| Crystal | Symmetry | System | Functional | Remark | Result | expt. |
|---|---|---|---|---|---|---|
| Mg2GaAl3O8 | R-3m | Co substituting for Al, 1 in 6 | HSE03 | - | calculated widest gap in the density of states around E$_{F}$ 4.401 eV; calculated energy of the lowest unoccupied state relative to the highest occupied state 4.401 eV | - |
| cobalt(001) surface | Fd$\bar{3}$m, cubic | 7.6 Å slab | LDA | - | WF 4.77 eV | Co (P63/mmc): work function 5 eV (approximate mid-value of reported values) |
| Cu$_{3}$Sn | P6$_{3}$/mmc, hexagonal | point defect V$_\text{Sn}^{0}$, 24 atoms/cell | r2SCAN | - | mean outward relaxation of the nearest neighbours around the defect -0.070 Å; max. displacement of host atoms 0.161 Å | - |
| Li$_{3}$Ga$_{2}$ | R$\bar{3}$m, rhombohedral | point defect Li$_\text{Ga}^{0}$, 35 atoms/cell | SCAN | - | average DOS within approximately ±0.4 eV of the Fermi level 0.207 states/eV per atom | - |
| RbLaO$_{2}$(11$\bar{2}$0) surface | R$\bar{3}$m, rhombohedral | 7.5 Å slab | PBE | - | ionization potential (IP) 3.21 eV | - |
| Si5C2Ge3 | Cm | (010) surface, 7.1 Å film | r2SCAN | doubtful: it includes the strain energy of another functional's geometry | surface formation energy 0.98 J/m2 | - |
| ordered GaP$_{0.5}$As$_{0.5}$ | R3m, rhombohedral | point defect As$_\text{i}^{0}$, 32-site supercell, all Δμ = 0 relative to the elemental phases | WC | doubtful: it includes the strain energy of another functional's geometry | formation enthalpy 3.98 eV | - |
| tungsten disulfide | P6$_{3}$/mmc, hexagonal | sheet, 1 ML | PBE+D3(BJ) | - | CBM depth below vacuum 3.76 eV | WS2 (R3m): electron affinity 3.62 eV (film, 1 layer, inverse photoemission with UPS) |
| Ir$_{2}$NiSi$_{6}$ | C2/m, monoclinic | - | r2SCAN | - | average DOS within approximately ±0.4 eV of the Fermi level 0.241 states/eV per atom | - |
| TiNbGeSi3 | C2 | - | PBEsol | - | E$_{f}$ -0.60 eV per atom | - |
| M-type yttrium tantalate | - | - | PBE | - | average volume per atom 12.5 Å³/atom | YTaO4 (P2/c): volume 12.25 Å³/atom (diffraction) |
| ordered MgSn$_{0.5}$Si$_{0.5}$N$_{2}$(100) surface | I$\bar{4}$, tetragonal | 4.7 Å slab | HSE06@PBE | - | calculated minimum direct energy gap 1.748 eV | - |